Calculated properties

With PBEsol, we obtain for a neutral Ti monovacancy (V_Ti) (site 2 of 2) in Cu2Ti3O8 (C2/m) (26-atom cell, from the pure elements) (remark: not the ground state; doubtful) a ΔE_f of 12.3 eV.
With AM05, we obtain for sulvanite Cu3VS4 a mean atomic volume of 19 A^3/atom. Measurements on it find a volume of 19.59 Å³/atom (diffraction).
With HSE06, we obtain for Te replacing As (Te_As) in MgSiPAs (I212121) (1 in 10) (remark: doubtful: it includes the strain energy of another functional's geometry) a ΔE_sub of 1.4 eV.
With vdW-DF-cx, we obtain for ordered Ga0.2Al0.8P0.2As0.8 (1 0 0) (Imm2) (8.0 Å film) a conduction band minimum below the vacuum level of 4.2 eV.
Calculations on YZrSe3 (0 1 0) (P21/m) (3.8 Å film) with r2SCAN yield a conduction band minimum below the vacuum level of 4.1 eV.
Calculations on ScTaCo2Bi2 (1 0 0) (Pmn21) (8.6 Å film) with LDA (remark: doubtful: it includes the strain energy of another functional's geometry) yield a surface energy of 1.7 J/m2.
With HSE06, we obtain for ordered In0.8Ga0.2P0.2As0.8 (Cm) a separation of the closest pair of atoms of 2.388 angstrom.
Calculations on YNbSi (0 0 1) (P4/nmm) (15.4 Å film) with SCAN+rVV10 yield an E_vac − E_F of 2.6 eV.
Calculations on the (001) surface of TiO2 (Pnma) (9.0 Å film) with WC yield an ionization energy of 6.6 eV. When TiO2 (P42/mnm) is measured, the ionisation energy is 7.36 eV (single crystal, (001) face, photoelectron spectroscopy).
With HSE06@PBE, we obtain for rutile HfO2 (0 0 1) (4.8 Å film) a theoretical band gap of 4.1 eV. In the lab, bulk HfO2 (monoclinic, P21/c) shows a band gap of 5.7 eV.
With rigid-ion Morse (force field), we obtain for Mg4NiO5 (C2/m) an arithmetic mean of the Voigt and Reuss shear moduli of 103.7 GPa, a Young's modulus (Voigt–Reuss–Hill average) of 259.2 GPa, a Poisson's ratio (Voigt–Reuss–Hill average) of 0.250, a polycrystalline P-wave velocity of 8.669 km/s, a transverse acoustic velocity v_T in polycrystalline form of 5.004 km/s and a Θ_D (elastic) of 782.0 K.
Calculations on GdYSc2O6 (Pmn21) with r2SCAN yield a conduction-band effective mass of 2.68 m₀.
Calculations on the (100) surface of BaSr8Ca4 (I4/m) (7.4 Å film) with SOGGA yield a theoretical band gap of 0.0 eV.
With MACE-MPA-0 (machine-learned potential), we obtain for chalcopyrite-ordered GaAs0.5Sb0.5 a mean atomic volume of 27 A^3/atom.
With HSE06, we obtain for the (010) surface of Cu2ZnSiS3Se (Cm) (3.7 Å film) a conduction band minimum below the vacuum level of 3.1 eV.
With r2SCAN, we obtain for Sc3Ru2Au (P4/mmm) a heat of formation of -0.8 eV atom⁻¹.
Calculations on the (100) surface of ScNbSi (I4/mmm) (5.7 Å film) with PBEsol yield a D(E) averaged from about 0.2 eV below to about 0.2 eV above E_F of 0.960 states/eV per atom.
Calculations on a neutral O monovacancy (V_O) in Y3O (P6322) (24-atom cell, Y-rich) with PBEsol yield a ΔE_f of 0.0 eV.
Calculations on rock-salt PuSb (0 0 1) (6.2 Å film) with r2SCAN yield an E_vac − E_F of 4.2 eV.
Calculations on a 2D slab of PtOF2 (Pca21) (2 layers) with LDA yield a conduction band minimum below the vacuum level of 8.6 eV.
Calculations on ordered Hf1.5Zr0.5IrGa3 (R3m) with PBEsol yield a heat of formation of -0.6 eV atom⁻¹.
Calculations on the (110) surface of K2LiInAs2 (Cmce) (14.8 Å film) with r2SCAN yield a conduction band minimum below the vacuum level of 2.7 eV.
With MACE-MPA-0 (machine-learned potential), we obtain for MgZr3Co3Ru (Cm) a mean atomic volume of 16 A^3/atom.
With PBEsol, we obtain for Tl2TeCl4IBr (I4) a mixing energy relative to Tl2TeCl4I2 and Tl2TeCl4Br2 in the I4/m structure of 2.667 meV/atom and a hole eff. mass (directional harmonic avg.) of 1.669 m₀.